First-principles data

Rb3TlAu6Se5 (space group P-62c) by r2SCAN+rVV10 => bulk modulus 24 GPa
langasite-type Sr$_{3}$Ga$_{3}$NbSi$_{2}$O$_{14}$ by r2SCAN => bulk modulus 104 GPa
In3Te (space group Imma) by r2SCAN+rVV10 => bulk modulus 37 GPa
ordered Sr$_{0.875}$Ca$_{0.125}$CrO$_{4}$ (space group P1) by r2SCAN => bulk modulus 62 GPa
Tm$_{2}$Mn$_{2}$Co$_{15}$ (space group R$\bar{3}$m) by r2SCAN => bulk modulus 160 GPa
AgZn$_{4}$ (space group Immm) by r2SCAN => bulk modulus 94 GPa
Be$_{15}$FeO$_{16}$ (space group Cm) by r2SCAN => bulk modulus 216 GPa
Ca$_{9}$Ge$_{3}$O$_{2}$ (space group P$\bar{3}$m1) by r2SCAN => bulk modulus 52 GPa
Ni3RhAl4 (space group P4/mmm) by r2SCAN => bulk modulus 186 GPa
orthorhombic SmMnO$_{3}$ by r2SCAN => bulk modulus 163 GPa [expt.: bulk modulus 149 GPa (orthorhombic perovskite, 300 K, synchrotron powder XRD in diamond anvil cell)]
LiNbO3-type LiUO$_{3}$ by r2SCAN => bulk modulus 93 GPa
Sr$_{3}$Ti$_{2}$O$_{6}$ (space group I4/mmm) by r2SCAN+rVV10 => bulk modulus 131 GPa
Zr$_{7}$Pd$_{16}$Ga$_{8}$Sn (space group Fm$\bar{3}$m) by PBEsol => bulk modulus 162 GPa
Ru$_{5}$Rh$_{3}$ (space group Pmm2) by r2SCAN => bulk modulus 317 GPa
GdScO$_{3}$ (space group Ibca) by r2SCAN => bulk modulus 156 GPa
MnRuP (space group Pnma) by r2SCAN => bulk modulus 181 GPa [expt.: MnRuP (hexagonal Fe2P-type, P-62m): bulk modulus 158 GPa (powder, 300 K, high-pressure synchrotron XRD)]
PbLu2O2 (space group I4/mmm) by r2SCAN => bulk modulus 71 GPa
SrCa$_{2}$As$_{2}$ (space group P$\bar{3}$m1) by r2SCAN => bulk modulus 40 GPa
B2 TiCo (space group Pm-3m) by r2SCAN => bulk modulus 160 GPa [expt.: bulk modulus 154 GPa]
Rb2Se5 (space group P212121) by r2SCAN+rVV10 => bulk modulus 16 GPa
Pb2ZrS4 (space group Pbam) by r2SCAN+rVV10 => bulk modulus 44 GPa
Ti$_{3}$Ru$_{4}$Si (space group P4/mmm) by r2SCAN => bulk modulus 246 GPa
Sr$_{2}$LaN$_{2}$ (space group R$\bar{3}$m) by r2SCAN+rVV10 => bulk modulus 44 GPa
BaCu$_{2}$GeS$_{4}$ (space group P3$_{1}$21) by r2SCAN => bulk modulus 63 GPa
Sc$_{5}$Sb$_{4}$Te (space group Immm) by r2SCAN => bulk modulus 70 GPa
FeIrBr$_{6}$ (space group P$\bar{3}$1c) by r2SCAN+U+rVV10 => bulk modulus 22 GPa
ordered Mg$_{0.9375}$Zn$_{0.0625}$ (space group P$\bar{6}$m2) by r2SCAN => bulk modulus 41 GPa
NbTeSe (space group R3m) by r2SCAN => bulk modulus 30 GPa
SnIrSe (space group P21/c) by r2SCAN+rVV10 => bulk modulus 137 GPa
LuRhGe (space group Pnma) by r2SCAN => bulk modulus 138 GPa
BaBi$_{3}$ (space group Pm$\bar{3}$m) by r2SCAN => bulk modulus 42 GPa
Fe$_{2}$Co$_{3}$Si (space group P$\bar{3}$m1) by r2SCAN => bulk modulus 212 GPa